{"compound": "SnGeS2Se2", "space_group": "P3m1", "system": "P on the Se site (next to 3 Ge), 1 of 8 replaced", "method": "rVV10", "remark": "doubtful: the moment doesn't fit the electron count, so bands are partly filled on this k-mesh", "cell spin magnetic moment [μB]": 0.561, "maximum local spin moment [μB]": 0.191}
{"compound": "MoMnFeAl", "space_group": "F-43m", "system": "(110) facet, 6.1 Å thick", "method": "rMS-RPBEl", "remark": "doubtful", "work function φ [eV]": 4.6}
{"compound": "Y6C2N", "space_group": "C2/m", "system": "(010) facet, 3.5 Å thick", "method": "HSE06", "work function φ [eV]": 2.8}
{"compound": "La4Y4Sc", "space_group": "I4/mmm", "method": "PBEsol+SOC", "volume [Å³ per atom]": 32}
{"compound": "Mo2PtC", "space_group": "P-3m1", "system": "(10-10) surface, 5.0 Å film", "method": "r²SCAN", "work function φ [eV]": 4.3}
{"compound": "r-TiAl2", "system": "Sb on the Ti site, 1 of 8 replaced", "method": "r²SCAN+SOC", "D(E) averaged from about 0.4 eV below to about 0.4 eV above E_F [states/eV per atom]": 0.486}
{"compound": "BaCrP2O7", "space_group": "P-1", "measured": "volume 13.11 Å³/atom (diffraction)", "method": "HSE06", "volume [Å³ per atom]": 13}
{"compound": "LaIr2Al3", "space_group": "Cmcm", "method": "PET-OMat-S (machine-learned potential)", "remark": "without LO-TO splitting", "ω_max(Γ) [cm^-1]": 455}
{"compound": "Pb4SnTe5", "space_group": "I4/mmm", "system": "(100) facet, 4.5 Å thick", "measured": "Pb0.8Sn0.2Te (alloy, Fm-3m): band gap 0.21 eV (300 K, p-type, near-surface region, from extrapolation of capacitance curve, electrolyte capacitance-voltage)", "method": "r²SCAN", "calculated minimum direct energy gap [eV]": 1.210}
{"compound": "Sn3Ge7", "space_group": "Imm2", "system": "neutral Sn-site vacancy (site 3 of 3), 30-atom simulation cell, Sn-rich chemical potentials", "method": "LDA", "formation energy [eV]": 2.5}
{"compound": "CsRbLiDyBr6", "space_group": "Pmmm", "method": "PBEsol", "formation enthalpy [eV per atom]": -1.9}
{"compound": "Ag4Cu", "space_group": "P4/nmm", "system": "(100) facet, 5.7 Å thick", "method": "PBEsol", "remark": "doubtful: the cells may differ in a second way, such as a distortion that only some of them made, so their differences needn't come from the stated change", "γ_surf [J/m²]": 1.3}
{"compound": "strontium selenite (SrSeO3)", "space_group": "P2_1/m", "system": "(001) facet, 18.7 Å thick", "method": "TASK", "VBM depth below vacuum [eV]": 5.7}
{"compound": "Y3Sc3P2As3Sb", "space_group": "Cm", "method": "HSE06", "formation enthalpy [eV per atom]": -1.6}
{"compound": "Hf3PdNiAuAl3", "space_group": "P3", "system": "neutral H interstitial, 27-atom cell, from the pure elements", "method": "HSE06", "remark": "doubtful: it includes the strain energy of another functional's geometry", "formation energy [eV]": 0.1}
{"compound": "BaRh4Sn6", "space_group": "I-42m", "method": "PBEsol", "D(E) averaged from about 0.4 eV below to about 0.4 eV above E_F [states/eV per atom]": 0.335, "Hill shear modulus [GPa]": 55.99, "E_Hill [GPa]": 143.7, "elastic stiffness coefficient c11 [GPa]": 201.5, "elastic stiffness coefficient c12 [GPa]": 51.19, "elastic stiffness coefficient c13 [GPa]": 67.81}
{"compound": "NiAuIn4", "space_group": "P4/mmm", "system": "neutral interstitial H, supercell of 24 atoms", "method": "GAM", "D(E) averaged from about 0.4 eV below to about 0.4 eV above E_F [states/eV per atom]": 0.363}
{"compound": "La3Rh2AgIn3", "space_group": "P-62m", "method": "HSE06", "remark": "doubtful: it includes the strain energy of another functional's geometry", "formation enthalpy [eV per atom]": -0.8}
{"compound": "Ta4SnC2As", "space_group": "P-6m2", "system": "W on the Ta site (site 1 of 2), 1 of 16 replaced", "method": "HSE06", "energy of substitution [eV]": 1.8}
{"compound": "W3SeS", "space_group": "Cmcm", "method": "rVV10", "formation enthalpy [eV per atom]": 0.1}
{"compound": "TaWN", "space_group": "P31m", "system": "S substituting for N (site 2 of 2), 1 in 9", "method": "rMS-RPBEl", "remark": "doubtful: it includes the strain energy of another functional's geometry", "energy of substitution [eV]": 3.0}
{"compound": "CdHg6Te7", "space_group": "R3m", "system": "neutral interstitial Hg, supercell of 42 atoms", "method": "r²SCAN", "remark": "doubtful", "cell spin magnetic moment [μB]": 0.222, "maximum local spin moment [μB]": 0.045}
{"compound": "LaIrZn", "space_group": "Pnma", "system": "(010) facet, 8.3 Å thick", "method": "HSE03", "remark": "doubtful: it includes the strain energy of another functional's geometry", "γ_surf [J/m²]": 1.1}
{"compound": "Ca2PtPd", "space_group": "P4/mmm", "system": "Zn substituting for Pd, 1 in 8", "method": "OFR2", "D(E) averaged from about 0.4 eV below to about 0.4 eV above E_F [states/eV per atom]": 0.293}